Computed values

Crystal, Space group, System, measured, Functional, Remark, Result
rock-salt zirconium nitride, -, -2.4% uniaxial strain along [001], "ZrN (Fm-3m): plasma energy = 8.07 eV (at room temperature, by spectroscopic ellipsometry, on an epitaxial film), plasma energy = 8.07 eV (film, 295 K, Drude-Lorentz fit to published optical spectra), plasma energy = 7.66 eV (film, 295 K, Drude-Lorentz fit to published optical spectra)", PBEsol, -, electronic DOS in a window of about ±0.2 eV centered on the Fermi energy 0.318 states/eV per atom; mean magnitude of the group velocity on the Fermi surface 10.37 10⁵ m/s; direction-averaged ω_p 9.009 eV; Drude ħω_p (ab-plane component) 8.931 eV; ω_p ∥ c 9.163 eV; mean ρ_0 × λ over crystal directions 6.530 10⁻¹⁶ Ω m²
LiBaIrH6, F-43m, -, -, DD-RSH-CAM, -, calculated energy gap 6.0 eV
LiC₂HO₂, "P1̄, #2", "+3% uniaxial strain along [100], other dimensions held", -, r2SCAN, -, wavenumber of the lowest-lying optical phonon at the Brillouin zone centre (negative if imaginary) 108.4 cm-1; mean electronic dielectric constant ε_∞ 2.607; polarization-averaged long-wavelength refractive index 1.615
Mg₂Cd₃S₃Te₂, "R3m, #160", -1.6% uniaxial strain along [11-20], -, PBEsol, without LO-TO splitting, highest-frequency Γ mode without LO–TO splitting 362 cm-1
Ba₂CdWO₆, "I4/m, #87", -, -, RS-DDH, -, calculated energy gap 5.0 eV
AlB₅P₅As, "Pm, #6", -1% uniaxial strain along [010], -, r2SCAN, without LO-TO splitting, highest-frequency Γ mode without LO–TO splitting 765 cm-1
NiTeSe, "Pmn2₁, #31", -, -, PBEsol+DMFT, -, largest local d moment surviving at long times in the paramagnet 0.148 μB; max. instantaneous d moment 1.038 μB; quasiparticle mass enhancement 1/Z 1.333
AlZr₂Ti, "P4/mmm, #123", -, -, WC, -, electronic DOS in a window of about ±0.2 eV centered on the Fermi energy 1.054 states/eV per atom; mean magnitude of the group velocity on the Fermi surface 3.344 10⁵ m/s
PdIn₂, "Fm3̄m, #225", -, -, HSE06, -, electronic DOS in a window of about ±0.4 eV centered on the Fermi energy 0.338 states/eV per atom
Au₅SiP, "P4/mmm, #123", -, -, PBEsol, -, compression modulus 139 GPa
cinnabar-type cadmium telluride, -, -, "CdTe (sphalerite, F-43m): band gap = 1.5 eV (at Γ)", HSE06, -, calculated lowest direct bandgap 1.015 eV
α-lead dioxide, "Pbcn, #60", "+1% uniaxial strain along [100], other dimensions held", -, vdW-DF3-opt2, -, energy difference ΔE with respect to the unstrained lattice 0.687 meV per atom; uniaxial stress σ (positive in tension) 1.764 GPa
Ta₂CrFe, "Fm3̄m, #225", +3% biaxial strain in the (001) plane, -, r2SCAN, -, "electronic DOS in a window of about ±0.2 eV centered on the Fermi energy 0.292 states/eV per atom; mean magnitude of the group velocity on the Fermi surface 3.774 10⁵ m/s; energy difference ΔE with respect to the unstrained lattice 40.63 meV per atom; average in-plane normal stress (+ tensile, − compressive) 14.38 GPa"
Tl₂ZrF₆, "P3̄m1, #164", +3% biaxial strain in the (0001) plane, -, SevenNet-l3i5 (machine-learned potential), -, "energy difference ΔE with respect to the unstrained lattice 3.837 meV per atom; average in-plane normal stress (+ tensile, − compressive) 1.014 GPa"
AuNi₂Sn, "P4/mmm, #123", -, -, PET-OMat-S (machine-learned potential), -, Voigt–Reuss–Hill shear modulus 42.29 GPa; Hill-averaged Young's modulus 115.6 GPa; elastic modulus C11 209.5 GPa; elastic modulus C12 94.90 GPa; elastic modulus C13 131.2 GPa; elastic modulus C33 171.2 GPa
AuCuInGaTeSe₃, "P1, #1", -, -, PBEsol, -, Voigt–Reuss–Hill shear modulus 20.30 GPa; Hill-averaged Young's modulus 54.83 GPa; largest normal-mode wavenumber at the simulation cell's Brillouin-zone center 232.0 cm-1; ΔH_mix relative to AuCuInGaTe₄ (I4̄) and AuCuInGaSe₄ (I4̄) 8.628 meV per atom; Poisson's ratio from the Hill-averaged bulk and shear moduli 0.350; longitudinal wave speed c_L in a polycrystal 3.647 km s⁻¹
TaZrSi, "Fmmm, #69", -, -, HISS, -, calculated energy gap 0.0 eV
AlGaSe₅, "I4̄, #82", -, -, r²SCAN+D3(BJ)-ATM, without LO-TO splitting, highest-frequency Γ mode without LO–TO splitting 386 cm-1
MnTiF6, R-3, on the lattice of MnNiF6, -, r2SCAN, -, wavenumber of the lowest-lying optical phonon at the Brillouin zone centre (negative if imaginary) 131.5 cm-1
NaRhGa, "P4/nmm, #129", -, -, r2SCAN, -, wavenumber of the lowest-lying optical phonon at the Brillouin zone centre (negative if imaginary) 103.9 cm-1
Na₃Ca₃P₂Sb, "P6̄2m, #189", -, -, r²SCAN+D4, -, V/N 24 Å3/atom
In₄NP₂As, "Pmm2, #25", -, -, r2SCAN, -, V/N 23 Å3/atom
La2NiZn, Fm-3m, -, -, optB88-vdW, -, ΔE_f -0.2 eV atom⁻¹
monoclinic indium germanate, -, +1.2% shear strain between [100] and [010], unstrained In2Ge2O7 (C2/m): band gap = 4.43 eV, DD-RSH-CAM, -, calculated energy gap 5.6 eV